Computed values

Formula; Space group; System; Theory; Result; observed
CdHg6Se5Te2; R3m; -; r2SCAN; volume 31.1 Å³ per atom; -
orthorhombic Eu₂Au₄ZnGaIn₂; #21; -; PBEsol+SOC; magnetic moment 1.37 μB per atom; -
rhombohedral BiAlF₆; #148; -; r2SCAN; lowest optical phonon at the zone centre (negative if imaginary) 122.8 cm⁻¹; -
Y2SiS; P4/mmm; on the lattice of Y2SiSe; HSE06; density of states within about 0.2 eV of the Fermi level 0.134 states/eV per atom; -
double perovskite strontium aluminum niobate; -; -; PBEsol; volume 11.7 Å³ per atom; -
C54 titanium disilicide; -; +1.2% uniaxial deformation along [001]; r2SCAN; "longest distance from Ti to its first shell of neighbours 2.778 Å; mean transverse strain -0.174 %"; -
tetragonal plumbous oxide; #87; shear strain of +3.6% between the [100] and [001] directions; mBJ; calculated band gap 2.06 eV; unstrained PbO (tetragonal alpha-PbO, P4/nmm): band gap 1.9 eV (optical measurement)
tetragonal NiCu₂Si; #139; -; PBEsol; "density of states within about 0.2 eV of the Fermi level 0.357 states/eV per atom; mean Fermi velocity 6.404 10⁵ m/s; shear modulus (Hill average) 56.43 GPa; Young's modulus (Hill average) 154.2 GPa; elastic constant C11 235.9 GPa; elastic constant C12 214.8 GPa"; -